Calculated properties

crystal & symmetry & system & functional & remark & result & measured \\
\hline
Zn$_{3}$Al & C2/m, monoclinic & -1% equibiaxial strain in (010) & GGA-PBEsol & doubtful: the k-mesh, or the interpolation on it, may be too coarse & elastic strain energy 1.443 meV atom⁻¹; half-trace of the in-plane stress tensor (compression negative) -1.333 GPa & - \\
In$_{2}$Al$_{2}$SbAs$_{3}$ & P-4m2, tetragonal & [001] axis strained by +1.5%, remaining dimensions unchanged & r²SCAN+SOC & - & elastic strain energy 1.654 meV atom⁻¹; longitudinal stress in uniaxial tension (+) or compression (−) 1.305 GPa & - \\
AlN & P4$_{2}$/mnm, tetragonal & - & HSE & - & computed smallest direct gap 5.251 eV & AlN (F-43m): smallest direct gap = 5.93 eV (film, spectroscopic ellipsometry) \\
Sb$_{2}$Ti$_{4}$O$_{11}$ & C2/m, monoclinic & - & r²SCAN & - & m$_{e}$* 1.45 m_0 & - \\
Cd$_{2}$SnPbPAs$_{3}$ & P1, triclinic & - & HSEsol+SOC & - & V/N 27.4 Å^3/atom & - \\
CeZrPd$_{2}$Sb$_{2}$ & C2/m, monoclinic & +1.5% uniaxial deformation along [11-20] & HSE & - & computed electronic band gap 0.00 eV & - \\
SrB$_{2}$SiO$_{6}$ & R-3, rhombohedral & - & DD-PBE0 & - & computed electronic band gap 9.35 eV & - \\
Ca$_{2}$ZrSnN$_{4}$ & P2/m, monoclinic & - & vdW-DF-cx & - & elastic-constant Debye temperature T$_{D}$ 629.1 K & - \\
SnS & Pnma & -1.2% uniaxial strain along [001] & GGA-PBEsol & - & distance from S to its farthest first-shell neighbor 2.683 angstrom; avg. transverse strain ε$_{T}$ 0.388 % & - \\
RbCuSeTe$_{2}$ & C2/c, monoclinic & using the RbAuSeTe$_{2}$ cell parameters & r²SCAN & without LO-TO splitting & highest Γ-point phonon frequency 223 cm^-1 & - \\
ordered SnS$_{0.25}$Te$_{0.75}$ & C2/m, monoclinic & - & r²SCAN & - & V/N 30.2 Å^3/atom & - \\
Pt$_{4}$Ag & C2/m, monoclinic & - & HSE & - & computed electronic band gap 0.00 eV & - \\